- trigonal PbZrNAs (space group P3m1, #156), at p = 2 GPa: rev-vdW-DF2 change in volume -2.879 %
- monoclinic ordered Sn0.125Ge0.875 (space group Cm, #8), (001)-plane biaxial strain: -2%: CHGNet 0.3.0 (machine-learned potential) energy relative to the unstrained cell 1.315 meV/atom, mean in-plane stress, positive in tension -0.353 GPa
- TiSe (space group P63/mmc): revPBE volume 17.6 Å³ per atom [measured: volume 17.06 Å³/atom (diffraction)]
- CsCl-type LiAg (space group Pm-3m, #221), uniaxial [110] strain of -2%: r²SCAN+D4 density of states within about 0.2 eV of the Fermi level 0.280 states/eV per atom, energy relative to the unstrained cell 0.592 meV/atom, uniaxial stress, positive in tension -0.622 GPa
- ScAl4BN6 (space group P3m1): PET-OMat-S (machine-learned potential) elastic constant C11 164.3 GPa, elastic constant C12 274.3 GPa, elastic constant C13 100.3 GPa, elastic constant C33 384.6 GPa, elastic constant C44 52.28 GPa
- In2GaSe2S (space group Cm), +2.4% biaxial strain in the (100) plane, other dimensions held: LDA theoretical smallest direct gap 0.314 eV
- RhAuPb4 (space group I422), -1.6% uniaxial strain along [110]: GGA-PBEsol density of states within about 0.2 eV of the Fermi level 0.510 states/eV per atom, energy relative to the unstrained cell 1.232 meV/atom, uniaxial stress, positive in tension -1.086 GPa
- trigonal SrMg2F6 (space group P-3m1, #164): SevenNet-l3i5 (machine-learned potential) volume 12.5 Å³ per atom
- rhombohedral ordered Sc0.5In0.5N (space group R-3m, #166): GGA-PBE mean electron effective mass 0.73 electron masses
- orthorhombic CoFeF4 (space group Cmmm, #65): SevenNet-0 (machine-learned potential) shear modulus (Hill average) 23.31 GPa, Young's modulus (Hill average) 64.68 GPa
- cubic Yb3YNi4Sb4 (space group P-43m, #215), at p = 12 GPa: LDA (remark: 4f moments left out) net magnetic moment 0.00 μB per atom
- HfRuMoN3 (space group I4mm): PBE+SOC theoretical band gap 0.00 eV
- rhombohedral dizirconium silicide (Zr2Si) (space group R-3m, #166): rev-vdW-DF2 elastic constant C13 81.18 GPa, elastic constant C33 147.7 GPa, elastic constant C44 71.44 GPa
- rhombohedral GaAlO3 (space group R3c, #161): HSE06@PBE theoretical smallest direct gap 5.383 eV [measured: GaAlO3 (alloy, R-3c): band gap 6.45 eV (film, XPS energy-loss onset)]
- WMo2TiSe8 (space group P-6m2): vdW-DF-cx density of states within about 0.4 eV of the Fermi level 0.187 states/eV per atom
- trigonal ordered In0.75Al0.25P0.75As0.25 (space group P3m1, #156), uniaxial [0001] strain of +1.5%: GFN1-xTB (tight binding) volume 25.5 Å³ per atom
- tetragonal ordered Si0.5Ge0.25Sn0.25 (space group P-4m2, #115), (001)-plane biaxial strain: -1.2%: LDA (remark: without LO-TO splitting) highest zone-center phonon frequency 385 cm⁻¹
- B2 caesium auride, at p = 1 GPa: GLLB-SC hole mass (harmonic mean over directions) 0.275 m_e
- trigonal In2GaSb3 (space group P3m1, #156): PBE+D3(BJ) lowest optical phonon at the zone centre (negative if imaginary) 29.70 cm⁻¹
- Sn2S2SeTe (space group P3m1): LDA (remark: doubtful: it includes the strain energy of another functional's geometry) formation energy -0.32 eV per atom
- tetragonal ordered Hf0.5Zr0.5SiO4 (space group I-4m2, #119): SCAN theoretical smallest direct gap 5.741 eV
- Cu2GaAlO4 (space group P-3m1), +1% uniaxial strain along [0001]: GGA-PBEsol volume 10.5 Å³ per atom
- Co (space group Fm-3m): WC elastic Debye temperature 521.1 K [measured: Debye temperature 410 K (cubic)]
- tetragonal CaFe4B4 (space group P42/n, #86): GGA-PBE volume 10.3 Å³ per atom